DFT results

Q: What does r2SCAN+D3(BJ) give for KB₂SbO₆ (R-3) (remark: doubtful: it includes the strain energy of another functional's geometry)?
A: The heat of formation is -2.24 eV atom⁻¹.

Q: What does evGW0@r2SCAN give for Ga₂Si₄O₁₁ (P-1)?
A: The calculated smallest valence-to-conduction band gap at the same k-point is 7.081 eV.

Q: What does DFT (r2SCAN) give for ScGaAl₂N₄ (Pmm2) (biaxially strained by +4.5% in the (001) plane)?
A: The calculated smallest valence-to-conduction band gap at the same k-point is 3.207 eV.

Task: estimate the DFT (r2SCAN) result for CuHf₂P₃ (P-4m2).
Answer: mean atomic volume 16.4 Å³/atom

Q: What does r2SCAN+D3(BJ)-ATM give for InGa₆As₄Sb₃ (Cm)?
A: The heat of formation is -0.30 eV atom⁻¹.

Q: What does r2SCAN+D3(BJ) give for SiSSe (Cmmm) (under 8 GPa)?
A: The lowest zone-centre optic mode frequency (negative when imaginary) is 63.49 1/cm.

Q: What does rVV10 give for AlGa₃Se₈ (P1)?
A: The me* is 0.28 m_e.

Q: What does hybrid DFT (HSE06) give for Ba₂SrCu₆Al₃ (C2/m)?
A: The heat of formation is -0.22 eV atom⁻¹.

Task: estimate the HSEsol result for ε-indium(II) selenide (under 6 GPa).
Answer: calculated smallest valence-to-conduction band gap at the same k-point 1.329 eV
When InSe (P-6m2) at ambient pressure is measured, the band gap is 1.31 eV (4 K, near-band-edge photoluminescence peak).

Task: estimate the HISS result for cobalt monoboride (CoB) (P6₃/mmc) (at the lattice parameters of PtB).
Answer: N(E) within ~0.2 eV of EF 0.283 states/eV per atom, degree of spin polarisation around EF -20.93 % and maximum local spin moment 2.063 μB

Q: What does DFT (PBEsol) give for MgSnPbAs₂ (Cm)?
A: The N(E) within ~0.4 eV of EF is 0.275 states/eV per atom, the highest Γ-point phonon frequency of the simulation cell is 200.1 1/cm and the MgSn₂As₂–MgPb₂As₂ mixing energy (R-3m endmembers as reference) is 5.026 meV/atom.

Q: What does SevenNet-0 (machine-learned potential) give for infinite-layer CaCuO₂ (remark: without LO-TO splitting)?
A: The highest Γ-point phonon frequency is 540 1/cm.
In the lab, CaCuO2 (infinite-layer, P4/mmm) shows a highest zone-centre phonon of 573 cm⁻¹ (film, 300 K, infrared reflectivity).